| compound | space group | system | functional | remark | result | experimental value |
|---|---|---|---|---|---|---|
| WMoTe4 | - | sheet, +1.2% biaxial strain in its plane | DFT-PBEsol | - | theoretical bandgap 0.00 eV | - |
| AlB2-type HfB2 | P6/mmm | - | DFT-PBE | - | density 11.09 g/cm3; average distance from each atom to its closest neighbor 2.052 Å; cell parameter a 3.147 Å; c 3.494 Å; mean Hf-site bond distance (CN = 12) 2.521 Å | density = 11.19 g/cm³, a = 3.142, c = 3.476 Å |
| CdSnP2 | No. 160 | -2.4% uniaxial strain along [1-100] | DFT-PBEsol | - | average DOS within approximately ±0.2 eV of the Fermi level 0.133 states/eV per atom; strain energy 2.175 meV atom⁻¹; uniaxial tensile stress (negative in compression) -1.119 GPa | - |
| Ba4Nb2O9 | No. 164 | - | DFT-r2SCAN | doubtful | hole effective mass (harmonic mean over directions) 2.255 m₀ | - |
| HfNiGeSi | Pm | - | SCAN | - | theoretical bandgap 0.00 eV | - |
| AgScF4 | No. 166 | on the lattice of NaScF4 | DFT (LDA) | - | CBM effective mass 0.57 m₀ | - |
| RhCu | No. 166 | at 12 GPa | DFT-r2SCAN | - | atomic volume 12.2 A^3/atom | - |
| H2Hg2SiO5 | No. 44 | - | DFT-r2SCAN | - | E_form -1.28 eV per atom | - |
| HfTaC2 | No. 6 | - | DFT-r2SCAN | - | atomic volume 11.7 A^3/atom | - |
| HfSnSSe3 | No. 156 | -1.5% biaxial strain in the (0001) plane | PET-OMAD-S+D3(BJ) (machine-learned potential) | - | atomic volume 22.3 A^3/atom | - |
| 3R-MoSe2 | - | +2% biaxial strain in the (0001) plane, other dimensions held | PBE+D3(BJ) | - | strain energy 10.39 meV atom⁻¹; ⟨σ_∥⟩ (tension positive) 4.222 GPa | - |
| LaB2 | P6/mmm | +3% biaxial strain in the (11-20) plane | DFT-PBE | without LO-TO splitting | highest phonon wavenumber at q = 0 (without LO–TO splitting) 727 cm-1 | - |
| AlB2-type TiB2 | P6/mmm | at 16 GPa | CHGNet 0.3.0 (machine-learned potential) | - | atomic volume 8.1 A^3/atom | TiB2 (P6/mmm) at ambient pressure: volume = 8.55 Å³/atom (diffraction) |
| In2Ga3PAs4 | No. 160 | - | DFT-r2SCAN | - | E_form -0.41 eV per atom | - |
| SrZnAl2As | No. 156 | - | LAK | doubtful: it includes the strain energy of another functional's geometry | E_form -0.28 eV per atom | - |
| ZrTiN2 | No. 166 | - | PET-OMat-S (machine-learned potential) | - | atomic volume 10.9 A^3/atom | - |